DFT results

DFT-r2SCAN predicts that iron-site osmium (Os_Fe) (next to 7 Fe, 3 Ni and 4 P) in NiFe2P in P1, #1 (on 1 of 16 sublattice sites) has a lattice constant a of 4.424 Å, a lattice constant b of 6.744 Å, a lattice constant c of 6.754 Å, a mean distance from the doped site to its 14 nearest neighbours of 2.642 Å and a change in volume per atom of 1.426 %. DFT-r2SCAN predicts that nitrogen-site carbon (C_N) (next to 4 Sc and 2 Y) in AlSc5Y2N8 in C2/m, #12 (on 1 of 16 sublattice sites) has a lattice constant a of 10.14 Å, a lattice constant b of 4.635 Å, a lattice constant c of 9.161 Å, a mean distance from the doped site to its 6 nearest neighbours of 2.335 Å and a change in volume per atom of 0.649 %. DFT-r2SCAN gives tungsten-site germanium (Ge_W) in tetragonal WBaO4 (Ge doping level: 12.5%) a lattice constant a of 5.635 Å, a lattice constant c of 12.70 Å, a mean distance from the doped site to its 4 nearest neighbours of 1.757 Å and a change in volume per atom of -0.168 %. DFT-r2SCAN predicts that indium-site tin (Sn_In) (next to 2 As and 2 P) in Ga5In2P6As in P1, #1 (on 1 of 4 sublattice sites) has a lattice constant a of 3.964 Å, a lattice constant b of 8.922 Å, a lattice constant c of 9.789 Å, a mean distance from the doped site to its 4 nearest neighbours of 2.592 Å and a change in volume per atom of 1.061 %. DFT-r2SCAN gives KLaFe2O6 in P4/mmm a lattice constant a of 3.844 Å and a lattice constant c of 7.649 Å. DFT-r2SCAN gives CaZrP2O8 in C2/m a lattice constant a of 8.199 Å, a lattice constant b of 5.350 Å, a lattice constant c of 7.200 Å, a density of 3.378 g/cm³, a mean distance to the nearest neighbour of 1.638 Å and a β of the conventional cell of 90.39 °. rVV10 gives MnTe2 in P-3m1, #164 a lattice constant a of 3.923 Å and a lattice constant c of 6.025 Å. DFT-r2SCAN predicts that Sb substituting for Zn (site 1 of 2) in CdZn3Se4 in P-4m2 (16.7% Sb) has a lattice constant a of 4.247 Å, a lattice constant c of 11.46 Å, a mean distance from the doped site to its 4 nearest neighbours of 2.822 Å and a change in volume per atom of 6.965 %. DFT-r2SCAN predicts that Tl5Te2Br in I4/mcm, #140 has a lattice constant a of 9.126 Å and a lattice constant c of 13.16 Å. DFT-PBEsol predicts that selenium-site bismuth (Bi_Se) in InAgSe2 in R-3m, #166 (Bi doping level: 7.14%) has a lattice constant a of 3.969 Å, a lattice constant c of 19.44 Å, a mean distance from the doped site to its 6 nearest neighbours of 2.949 Å and a change in volume per atom of 2.056 %. DFT-PBEsol predicts that Sc substituting for Cu in CuAl2O4 in Fd-3m (1 in 4) has a lattice constant a of 8.133 Å, a mean distance from the doped site to its 4 nearest neighbours of 1.963 Å and a change in volume per atom of 1.993 %. DFT-r2SCAN predicts that scandium-site niobium (Nb_Sc) in ScB4 in P4/mbm, #127 (on 1 of 8 sublattice sites) has a lattice constant a of 6.915 Å, a lattice constant c of 3.901 Å, a mean distance from the doped site to its 18 nearest neighbours of 2.748 Å and a change in volume per atom of -0.612 %. Measurements on Ni2Si (orthorhombic, Pnma) find a density of 7.23 g/cm³. DFT-r2SCAN gives Ni2Si in I4/mmm a lattice constant a of 3.743 Å, a lattice constant c of 5.201 Å, a density of 6.630 g/cm³, a mean distance to the nearest neighbour of 2.279 Å and a mean distance from Ni to its 10 nearest neighbours of 2.490 Å. DFT-PBEsol predicts that Zr substituting for Ti in TiPo in P63/mmc (1 in 18) has a lattice constant a of 3.736 Å, a lattice constant c of 7.534 Å, a mean distance from the doped site to its 6 nearest neighbours of 2.983 Å and a change in volume per atom of 0.948 %. Experimentally, Pb2FeC6N6 (P-3) has a = 7.135, c = 5.453 Å (Rietveld refinement of X-ray and neutron powder diffraction). r2SCAN+rVV10 predicts that Pb2FeC6N6 in P-3, #147 has a lattice constant a of 7.120 Å, a lattice constant c of 5.270 Å, a density of 4.495 g/cm³, a mean distance to the nearest neighbour of 1.386 Å and a mean spacing of the layers of 5.270 Å. r2SCAN+D3(BJ) predicts that Sn2Se3Te in Pm has a lattice constant a of 6.363 Å, a lattice constant b of 3.909 Å and a lattice constant c of 6.743 Å.